{"compound": "CsF6NiRb", "space_group": "F-43m", "method": "MACE-MPA-0 (machine-learned potential)", "remark": "without LO-TO splitting", "ω_max(Γ) [1/cm]": 502}
{"compound": "InAl2As3", "space_group": "P3m1", "system": "+0.8% uniaxial strain along [0001]", "method": "GFN1-xTB (tight binding)", "E(ε) − E(0) [meV atom⁻¹]": 0.338, "uniaxial stress (tension positive) [GPa]": 0.552}
{"compound": "Fe2MgScY4", "space_group": "R-3m", "method": "SevenNet-l3i5 (machine-learned potential)", "atomic volume [Å^3/atom]": 23.5}
{"compound": "C2Pb5Si", "space_group": "P3m1", "system": "biaxially strained by -1.5% in the (0001) plane", "method": "SevenNet-0 (machine-learned potential)", "atomic volume [Å^3/atom]": 23.7}
{"compound": "GeNiPtSi", "space_group": "Pmn21", "system": "biaxially strained by +1.6% in the (100) plane", "method": "PET-MAD-S 1.6 (machine-learned potential)", "atomic volume [Å^3/atom]": 14.5}
{"compound": "Se2W", "system": "two-dimensional structure, strained +0.5% along both in-plane axes", "method": "PBEsol", "EA [eV]": 3.54}
{"compound": "Nb3S4Se4V", "space_group": "P-3m1", "system": "biaxially strained by +1% in the (0001) plane", "method": "PBE+D3(BJ)", "perpendicular strain ε_⊥ along the (0001) normal [%]": -0.589}
{"compound": "O3W", "space_group": "Cmcm", "method": "vdW-DF-cx", "remark": "doubtful", "orientationally averaged effective hole mass (harmonic average) [mₑ]": 1.574}
{"compound": "SnSi7C8", "space_group": "P3m1", "system": "+3% shear strain between [0001] and [1-100]", "method": "PBE", "computed direct band gap [eV]": 2.412}
{"compound": "Co2Au3In3", "space_group": "P3m1", "system": "+3% uniaxial strain along [0001]", "method": "r2SCAN+rVV10", "average DOS within approximately ±0.2 eV of the Fermi level [states/eV per atom]": 0.497, "near-E_F spin polarization [%]": -22.89, "largest atomic spin magnetic moment [μB]": 2.044}
{"compound": "O2Si", "space_group": "I41/amd", "method": "vdW-DF", "formation energy from the elements [eV atom⁻¹]": -2.51, "expt.": "O2Si (low quartz, P3121): formation enthalpy = -910.86 kJ/mol, or -3.1468 eV/atom (298.15 K, fluorine combustion calorimetry)"}
{"compound": "orthorhombic GeS", "space_group": "Pnma", "method": "rev-vdW-DF2", "unit-cell edge length a [Å]": 10.58, "unit cell dimension b [Å]": 3.672, "unit-cell edge length c [Å]": 4.306, "calculated density [g/cm³]": 4.155, "mean nearest-neighbour distance [Å]": 2.453, "shortest S–neighbor distance in the first coordination shell [Å]": 2.453, "expt.": "a = 10.494, b = 3.642, c = 4.305 Å (orthorhombic layered, single crystal, 300 K, single-crystal XRD, on the paper's own axes), density = 4.24 g/cm³ (single crystal, 298 K)"}
{"compound": "Hf2S", "space_group": "P63/mmc", "system": "biaxially strained by -1.6% in the (0001) plane", "method": "PBE", "atomic volume [Å^3/atom]": 19.1}
{"compound": "MgNiFe4O8", "space_group": "F-43m", "method": "rigid-ion Morse (force field)", "wavenumber of the lowest-lying optical phonon at the Brillouin zone centre (negative if imaginary) [1/cm]": 144.6}
{"compound": "cubic perovskite CsF3Pb", "system": "uniaxially strained by -1% along [001]", "method": "PBEsol", "remark": "without LO-TO splitting", "ω_max(Γ) [1/cm]": 192}
{"compound": "CuOSSb", "space_group": "R3m", "method": "PBE", "wavenumber of the lowest-lying optical phonon at the Brillouin zone centre (negative if imaginary) [1/cm]": 63.54, "average electronic part of the relative permittivity": 10.32, "long-wavelength refractive index n_∞ averaged over polarisation directions": 3.212}